Ac1 O4 Ta1 (space group I41/a, No. 88) | r2SCAN meta-GGA | volume: 15.3 Å³ per atom
Cu1 S2 (space group C2, No. 5) | r2SCAN+rVV10 | volume: 17.9 Å³ per atom; vs experiment: Cu1 S2 (P21): volume 15.46 Å³/atom (293 K, diffraction)
K2Sr2Ir2O9 (space group P321) | r2SCAN meta-GGA | volume: 14.3 Å³ per atom
cubic RbClO4 (space group F-43m) | r2SCAN meta-GGA | volume: 18.4 Å³ per atom; vs experiment: volume 18.65 Å³/atom (diffraction)
KSbS2 (space group C2/c) | HSE06+D3 | volume: 26.9 Å³ per atom
LiBeF3 (space group Pnma) | r2SCAN0 | volume: 7.4 Å³ per atom
Ba1 Ca1 P2 Sr1 (space group Cmc21, No. 36) | r2SCANh | volume: 31.8 Å³ per atom
Al9 Co2 Eu1 (space group P6/mmm, No. 191) | r2SCAN meta-GGA | volume: 17.1 Å³ per atom; vs experiment: volume 17.40 Å³/atom (293 K, diffraction)
B4 Eu1 Os2 Re2 (space group P-4, No. 81) | r2SCAN meta-GGA | volume: 12.8 Å³ per atom
Sc1 Se2 Tl1 (space group P63/mmc, No. 194) | r2SCAN+rVV10 | volume: 25.6 Å³ per atom
Tl2Ba3Se4 (space group P-3m1) | r2SCAN+rVV10 | volume: 34.5 Å³ per atom
Li1 N1 (space group Immm, No. 71) | r2SCAN meta-GGA | volume: 8.6 Å³ per atom
B4 S4 V5 (space group Pm, No. 6) | DFT (PBE) | volume: 11.8 Å³ per atom
Cu1 Pd1 Sn1 (space group Pnma, No. 62) | r2SCAN meta-GGA | volume: 16.1 Å³ per atom
F2 Hg1 (space group I-4m2, No. 119) | r2SCAN meta-GGA | volume: 15.2 Å³ per atom; vs experiment: F2 Hg1 (Fm-3m): volume 14.17 Å³/atom (diffraction)
Fe3 Ni4 V1 (space group Fmmm, No. 69) | r2SCAN+rVV10 | volume: 11.2 Å³ per atom
Rh1 Sc2 Sn6 (space group Cmmm, No. 65) | r2SCAN meta-GGA | volume: 22.9 Å³ per atom
Be1 Cu3 Lu1 S4 (space group Cc, No. 9) | r2SCAN meta-GGA | volume: 17.1 Å³ per atom
I6 Rb2 Re1 (space group I4/m, No. 87) | r2SCAN+rVV10 | volume: 39.6 Å³ per atom
Cl6 Cs2 Li1 Sc1 (space group P-3m1, No. 164) | r2SCAN+rVV10 | volume: 27.4 Å³ per atom; vs experiment: Cl6 Cs2 Li1 Sc1 (R-3m): volume 27.66 Å³/atom (diffraction)
Cr2 F3 La2 N3 (space group Pmc21, No. 26) | r2SCAN+rVV10 | volume: 12.5 Å³ per atom
Au4 Ca1 Li2 (space group I4/mmm, No. 139) | r2SCAN meta-GGA | volume: 18.6 Å³ per atom
Cs2 Fe1 O4 Sc1 (space group C2, No. 5) | r2SCAN+U | volume: 19.6 Å³ per atom
Cu2 Fe2 O5 S2 Sr3 (space group I4/mmm, No. 139) | r2SCAN meta-GGA | volume: 14.4 Å³ per atom